{"formula": "LaScZn4", "sg": "P6/mmm", "xc": "DFT-r2SCAN", "volume [Å³ per atom]": 20.2}
{"formula": "Hf4GaGe", "sg": "I422, No. 97", "xc": "DFT-r2SCAN", "volume [Å³ per atom]": 19.4}
{"formula": "MgPd2In3", "sg": "Cmcm, No. 63", "xc": "DFT-r2SCAN", "volume [Å³ per atom]": 20.8}
{"formula": "HfTi4N4", "sg": "C2/m, No. 12", "xc": "DFT-r2SCAN", "volume [Å³ per atom]": 11.1}
{"formula": "CaGeTe2", "sg": "Pm, No. 6", "xc": "r²SCAN+rVV10", "volume [Å³ per atom]": 30.6}
{"formula": "HgNiF6", "sg": "R-3, No. 148", "xc": "r²SCAN+U", "volume [Å³ per atom]": 12.6}
{"formula": "Mn5Si3-type Zr5Si3", "sg": "P63/mcm, No. 193", "experiment": "volume 18.71 Å³/atom (diffraction)", "xc": "DFT-r2SCAN", "volume [Å³ per atom]": 19.3}
{"formula": "NiAuSn2", "sg": "P-3m1, No. 164", "xc": "r²SCAN+rVV10", "volume [Å³ per atom]": 19.3}
{"formula": "ilmenite-type sodium manganese trichloride", "experiment": "volume 23.36 Å³/atom (diffraction)", "xc": "r²SCAN+U", "volume [Å³ per atom]": 23.4}
{"formula": "BaZnCl4", "sg": "Pnna, No. 52", "experiment": "BaZnCl4 (Pbcn): volume 28.37 Å³/atom (diffraction)", "xc": "r²SCANh", "volume [Å³ per atom]": 28.8}
{"formula": "copper(II) chromate", "sg": "Cmcm, No. 63", "xc": "r²SCAN+U", "volume [Å³ per atom]": 11.8}
{"formula": "Ag2InAlSe4", "sg": "I-4", "xc": "DFT-r2SCAN", "volume [Å³ per atom]": 26.3}
{"formula": "Dy3Sc2S7", "sg": "C2/m, No. 12", "xc": "DFT-r2SCAN", "volume [Å³ per atom]": 21.1}
{"formula": "antimony telluride", "sg": "Pnma, No. 62", "experiment": "Sb2Te3 (R-3m): volume 31.24 Å³/atom (diffraction)", "xc": "HSE06+D3", "volume [Å³ per atom]": 30.5}
{"formula": "CaHf4N6", "sg": "Cmcm, No. 63", "xc": "DFT-HSE06", "volume [Å³ per atom]": 12.7}
{"formula": "Y3As2Se", "sg": "Immm, No. 71", "xc": "DFT-r2SCAN", "volume [Å³ per atom]": 24.4}
{"formula": "Nb3SbTe3", "sg": "P63/m, No. 176", "xc": "r²SCAN+rVV10", "volume [Å³ per atom]": 25.7}
{"formula": "A-type lanthanum oxide", "experiment": "La2O3 (Ia-3): volume 18.62 Å³/atom (diffraction)", "xc": "r²SCANh", "volume [Å³ per atom]": 16.4}
{"formula": "SrGd2Se4", "sg": "I-42d, No. 122", "xc": "DFT-r2SCAN", "volume [Å³ per atom]": 25.5}
{"formula": "Sc5N4", "sg": "R-3m, No. 166", "xc": "DFT-r2SCAN", "volume [Å³ per atom]": 12.9}
{"formula": "Hf3SiC", "sg": "Cmcm, No. 63", "xc": "DFT-r2SCAN", "volume [Å³ per atom]": 16.4}
{"formula": "ferrous pseudobrookite (iron dititanate)", "experiment": "volume 11.62 Å³/atom (diffraction)", "xc": "DFT-r2SCAN", "volume [Å³ per atom]": 11.4}
{"formula": "Ca4ZrO6", "sg": "R-3c, No. 167", "xc": "DFT-r2SCAN", "volume [Å³ per atom]": 13.7}
{"formula": "ScMgIn", "sg": "P63/mmc, No. 194", "xc": "DFT-r2SCAN", "volume [Å³ per atom]": 22.1}